rock salt rubidium iodide
functional: RPBE
static εr: 6.9
measured: static permittivity 4.91 (NaCl type)

Na3Li(SO4)2·6H2O (R3c)
functional: DFT (LDA)
atomic volume: 8.8 Å3/atom

rock-salt AgCl (Fm-3m), on the r2SCAN structure
functional: an optimally tuned hybrid with spin-orbit coupling
calculated Eg (direct): 5.77 eV
measured: smallest direct gap 5.1 eV (roughly, at an unstated temperature, from the absorption edge)

RbSn2Br5 (I4/mcm)
functional: DFT-r2SCAN
cohesive energy: 2.90 eV/atom

rock salt stannous telluride (Fm-3m, #225)
functional: HSEsol
shear modulus (isotropic average): 32.7 GPa
orientation-averaged Young's modulus: 79.8 GPa
Poisson's ratio of a randomly oriented polycrystal: 0.219
second-order elastic constant C11: 142 GPa
second-order elastic constant C12: -0.1 GPa
second-order elastic constant C13: -0.1 GPa
measured: shear modulus 20.8 GPa (isotropic average of measured elastic constants), Young's modulus 51.2 GPa (ultrasonic pulse echo), Poisson's ratio 0.267 (isotropic average of measured elastic constants), C11 109.3 GPa (298 K), C12 7.5 GPa (298 K)

alpha-stannous selenide (Pnma, #62)
functional: rVV10
second-order elastic constant C33: 35.4 GPa
second-order elastic constant C44: 29.7 GPa
second-order elastic constant C66: 10.8 GPa

MnP-type cobalt monophosphide
functional: DFT-PBE
E_f: -0.60 eV/atom
measured: formation enthalpy -30 kcal/mol (orthorhombic, 298 K)

α-silver gallate (R-3m, #166)
functional: DFT-PBEsol
compression modulus: 156 GPa
measured: bulk modulus 172 GPa (delafossite, powder, high-pressure X-ray diffraction)

red bronze KMo3O9 (C2/m, #12)
functional: B3LYP
calculated energy gap: 1.45 eV

alpha-elemental tin (Fd-3m, #227)
functional: RPBE
remark: without LO-TO splitting
maximum zone-center phonon frequency (no LO-TO splitting): 167 cm^-1
measured: Sn (alpha (diamond cubic), Fd-3m): highest zone-centre phonon 196.7 cm⁻¹ (film, 300 K, Raman mapping)

Heusler Fe2VSn
functional: vdW-DF2
remark: in its own antiferromagnetic order
magnetic moment per atom: 0.00 μ_B/atom

MnSiO3 (P21/c)
functional: PBE0
cell length a: 9.553 Å
length of lattice vector b: 9.335 Å
cell parameter along the c axis: 5.373 Å
β angle: 101.82 °

YBCO-124 (Ba2YCu4O8)
functional: r2SCAN+D3, Reuss's bound, as under hydrostatic pressure
compression modulus: 118 GPa
measured: bulk modulus 112 GPa (powder, X-ray diffraction)

O'3-sodium nickel dioxide
functional: DFT-HSE06
remark: in its own antiferromagnetic order
magnetic moment per atom: 0.00 μ_B/atom

cubic zirconium(IV) oxide
functional: optB86b-vdW
TO phonon frequency at Γ: 245 cm^-1
measured: zone-centre TO phonon 354 cm⁻¹ (fluorite)

ZnCr2O4 (Fd-3m)
functional: DFT-r2SCAN
remark: without LO-TO splitting
maximum zone-center phonon frequency (no LO-TO splitting): 687 cm^-1
measured: highest zone-centre phonon 688 cm⁻¹ (cubic spinel, single crystal, 300 K, Raman scattering)